Computed values

[PET-OMAD-S (machine-learned potential)] InSbSeTe2 (Imm2, orthorhombic): average volume per atom = 28.4 Å³/atom
[GGA-PBEsol] Mo2WNb2 (C2/m, monoclinic): average volume per atom = 16.1 Å³/atom
[PET-OMat-S (machine-learned potential)] Mg2Rb2Br3I3 (P-6m2, hexagonal): average volume per atom = 38.7 Å³/atom
[EAM (force field)] Mo5W2 (C2/m, monoclinic): average volume per atom = 15.8 Å³/atom
[SevenNet-0 (machine-learned potential)] Y2SbNbO8 (C2, monoclinic): average volume per atom = 12.7 Å³/atom
[GGA-PBE] NbV3 (Fm-3m): average volume per atom = 14.7 Å³/atom
[r2SCAN meta-GGA] NaLiPtH4 (I-4m2): average volume per atom = 11.3 Å³/atom
[GGA-PBEsol] orthorhombic antiperovskite Ca3NAs: average volume per atom = 21.0 Å³/atom; vs measured: volume 21.59 Å³/atom (diffraction)
[GGA-PBEsol] zinc-blende TiC (F-43m): average volume per atom = 12.9 Å³/atom; vs measured: TiC (Fm-3m): volume 10.13 Å³/atom (diffraction)
[Buckingham (force field)] TiO2(B) (C2/m): average volume per atom = 11.9 Å³/atom; vs measured: TiO2 (P42/mnm): volume 10.39 Å³/atom (300 K, diffraction)
[MACE-MPA-0 (machine-learned potential)] Ag3Ir (Pm-3m): average volume per atom = 16.9 Å³/atom
[PW91] titanium orthosilicate (I-4m2, tetragonal): average volume per atom = 10.4 Å³/atom
[DFT-LDA] ZrPtSi (Pnma): average volume per atom = 15.9 Å³/atom; vs measured: volume 16.17 Å³/atom (295 K, diffraction)
[GGA-PBEsol] Al2Ti4CN (P-3m1, trigonal): average volume per atom = 13.2 Å³/atom
[PET-OMat-S+D3(BJ) (machine-learned potential)] AlIn4P4As (Cm, monoclinic): average volume per atom = 24.9 Å³/atom
[SevenNet-0 (machine-learned potential)] Zr3HfSr4O12 (P4/m, tetragonal): average volume per atom = 14.3 Å³/atom
[PET-OMAD-S+D3(BJ) (machine-learned potential)] Sn2TiS6 (C2/m, monoclinic): average volume per atom = 19.8 Å³/atom
[PBE+D3(BJ)] zinc-blende AlP (F-43m): average volume per atom = 20.5 Å³/atom
[PET-OMat-S (machine-learned potential)] Co2HfSc (Fm-3m, cubic): average volume per atom = 15.5 Å³/atom
[DFT-LDA] Y6GaB2Pb (P4/mmm, tetragonal): average volume per atom = 23.5 Å³/atom
[GGA-PBEsol] PdCo6 (C2/m, monoclinic): average volume per atom = 11.1 Å³/atom
[GGA-PBEsol] PdTiSi2 (P21/m, monoclinic): average volume per atom = 14.7 Å³/atom
[GGA-PBE] thortveitite-type Cd2As2O7 (C2/m): average volume per atom = 14.6 Å³/atom; vs measured: volume 13.55 Å³/atom (293 K, diffraction)
[revPBE] Cd2P3I (C2/c, monoclinic): average volume per atom = 25.4 Å³/atom; vs measured: Cd2P3I (Cc): volume 23.74 Å³/atom (diffraction)